Computed values

Crystal & Symmetry & System & Functional & Result & experiment \\
\hline
N2TiW & P-6m2 & pressure: 7.5 GPa & PBEsol & lattice constant a 2.849 Å; lattice constant c 5.375 Å; density 11.42 g/cm³; mean distance to the nearest neighbour 2.117 Å; mean distance from the Ti site to its 6 nearest neighbours 2.138 Å & - \\
zinc-blende CdTe & F-43m & +3% biaxial strain in the (111) plane & PBEsol & lattice constant a 6.550 Å; density 5.684 g/cm³; mean distance to the nearest neighbour 2.811 Å; shortest distance from Te to its first shell of neighbours 2.811 Å; longest distance from Te to its first shell of neighbours 2.846 Å; strain normal to the (111) plane -2.384 % & unstrained CdTe (F-43m): a = 6.481 Å; unstrained CdTe (zincblende, F-43m): density = 5.8 g/cm³ (300 K) \\
Mo2Ni & Fm-3m & pressure: 3 GPa & LDA & lattice constant a 5.626 Å; density 9.346 g/cm³; mean distance to the nearest neighbour 2.436 Å; mean distance from the Ni site to its 8 nearest neighbours 2.436 Å & - \\
ReSeTe & P-6m2 & - & PBE+D3(BJ) & lattice constant a 3.402 Å; lattice constant c 12.95 Å; density 10.05 g/cm³; mean distance to the nearest neighbour 2.613 Å & - \\